Simulation summary

GLLB-SC run on beta-cristobalite silicon dioxide [I-42d, No. 122], under biaxial strain of +1% in the (001) plane finished: calculated smallest direct gap = 10.06 eV [expt.: unstrained SiO2 (P42/mnm): optical gap = 8.75 eV (single crystal, 290 K, optical absorption threshold)]